Formula  Symmetry  Theory  Remark  Result  observed
Zr3As2  Pnma  r2SCAN  -  E_f -1.20 eV/atom  -
Rb2In4Se7(10-10)  P31c, trigonal  r2SCAN+rVV10  perhaps lowered by a distortion  surface energy γ 0.47 J m-2  -
Bi3Ge5BPoO18  P1, triclinic  r2SCANh  -  magnetic moment per atom 0.00 μ_B/atom  -
Cu2GeTe3  Cc, monoclinic  r2SCAN+rVV10  -  modulus of rigidity 26 GPa; modulus of elasticity in tension 68 GPa  -
Ba5Ge3O  P4/ncc  HSE06  -  theoretical VBM–CBM gap 0.00 eV  -
Zr3N4  Pnma  r2SCAN  -  volume per atom 12.4 Å³/atom  Zr3N4 (I-43d): volume = 10.94 Å³/atom (diffraction)
TaAlGe  Cmcm, orthorhombic  r2SCAN  -  volume per atom 16.2 Å³/atom  -
Ba3Ti2Ta2O12  Pn-3m, cubic  HSE06  -  volume per atom 13.3 Å³/atom  -